Q: What does r2SCAN give for YPb2BiO6 (C2/m, monoclinic)?
A: The volume is 15.2 Å³/atom.

Task: estimate the HSE03 result for Tl3AsSe3 (R3m) (at 1 GPa).
Answer: volume 29.2 Å³/atom
Measurements on Tl3AsSe3 (R3m) at ambient pressure find a volume of 28.50 Å³/atom (diffraction).

Task: estimate the HSE06 result for L10 NiFe (P4/mmm) (-1.5% uniaxial strain along [100]).
Answer: volume 11.8 Å³/atom
As measured, unstrained NiFe (P4/mmm) has a volume of 11.49 Å³/atom (diffraction).

Task: estimate the HSE06 result for LiFeZrSnO6 (R3, rhombohedral) (remark: not the ground state).
Answer: volume 11.3 Å³/atom

Q: What does HSE06 give for YScAl2N4 (P4mm)?
A: The volume is 11.0 Å³/atom.

Q: What does HSE06 give for SnGe4SSe4 (R3m, rhombohedral)?
A: The volume is 23.8 Å³/atom.

Task: estimate the HSE06 result for Ta4CoSi (I422) (+1.6% uniaxial strain along [110]).
Answer: volume 15.8 Å³/atom

Q: What does PBEsol give for AuInS2 (R-3m, rhombohedral) (+2% uniaxial strain parallel to [0001])?
A: The volume is 23.4 Å³/atom.